Calculated properties

Calculations on Ca2Pd2Cd (Immm) with DFT-LDA yield an average volume per atom of 21.1 A^3/atom.

Calculations on antifluorite Na2Te (-1.6% uniaxial deformation along [110]) with DFT (PBE) yield an average volume per atom of 33.1 A^3/atom. Experimentally, unstrained Na2Te (Fm-3m) has a volume of 32.42 Å³/atom (diffraction).

With DFT-LDA, we obtain for Sr3NAs (Pm-3m) an average volume per atom of 24.9 A^3/atom.

Calculations on ordered Ge0.75Si0.25 (#115) with DFT (PBEsol) yield an average volume per atom of 22.0 A^3/atom.

Calculations on ZnHgSe2 (P-4m2) with revPBE+D3 yield an average volume per atom of 25.1 A^3/atom.

Calculations on RuO2 (#136) with DFT-LDA yield an average volume per atom of 10.1 A^3/atom. Experiment gives it a volume of 10.45 Å³/atom (diffraction).

Calculations on fcc Pt with EAM (force field) yield an average volume per atom of 15.1 A^3/atom. Experimentally, Pt (Fm-3m) has a volume of 15.09 Å³/atom (diffraction).

Calculations on Zr3InN4 (Pm-3m) with DFT (PBEsol) yield an average volume per atom of 12.1 A^3/atom.

Calculations on Al2InP2As (#119) with DFT-LDA yield an average volume per atom of 22.2 A^3/atom.

With PW91, we obtain for MoHfCO (#156) an average volume per atom of 11.5 A^3/atom.

Calculations on Cd2ZnS3 (P3m1) with PET-OMAD-S (machine-learned potential) yield an average volume per atom of 22.8 A^3/atom.

With PET-OMat-S (machine-learned potential), we obtain for ScGaN2 (P-4m2) an average volume per atom of 13.2 A^3/atom.

Calculations on 2H-SnS2 (-0.5% isotropic strain within the (0001) plane) with DFT-LDA yield an average volume per atom of 21.3 A^3/atom.

With rev-vdW-DF2, we obtain for LaScO3 (P-6m2) (at 1.5 GPa) an average volume per atom of 18.4 A^3/atom. Experiment gives LaScO3 (Pnma) at ambient pressure a volume of 13.31 Å³/atom (diffraction).

With RPBE, we obtain for ZnInAlO4 (R3m) an average volume per atom of 12.0 A^3/atom.

With DFT (PBEsol), we obtain for AuCu3-type Pd3Sc an average volume per atom of 15.3 A^3/atom. As measured, it has a volume of 15.63 Å³/atom (diffraction).

With GFN1-xTB (tight binding), we obtain for wurtzite BP (#186) (at 4 GPa) an average volume per atom of 11.7 A^3/atom. Measurements on BP (F-43m) at ambient pressure find a volume of 11.68 Å³/atom (diffraction).

Calculations on face-centered cubic Au with vdW-DF-cx yield an average volume per atom of 17.5 A^3/atom. In the lab, it shows a volume of 16.88 Å³/atom (293 K, diffraction).

Calculations on AlBAs2 (#115) with PET-OMat-S+D3(BJ) (machine-learned potential) yield an average volume per atom of 18.0 A^3/atom.

Calculations on PtRuHfSi2 (#119) with r2SCAN meta-GGA yield an average volume per atom of 15.4 A^3/atom.

Calculations on AlB2-type ScB2 (#191) (at 6 GPa) with r2SCAN meta-GGA yield an average volume per atom of 9.8 A^3/atom. As measured, ScB2 (P6/mmm) at ambient pressure has a volume of 10.08 Å³/atom (diffraction).

Calculations on WCr (#221) with DFT (PBE) yield an average volume per atom of 13.8 A^3/atom.

Calculations on GaCuTi2 (#123) with vdW-DF yield an average volume per atom of 15.7 A^3/atom.

Calculations on ordered Si0.5Ge0.5 (#164) with r2SCAN meta-GGA yield an average volume per atom of 21.3 A^3/atom.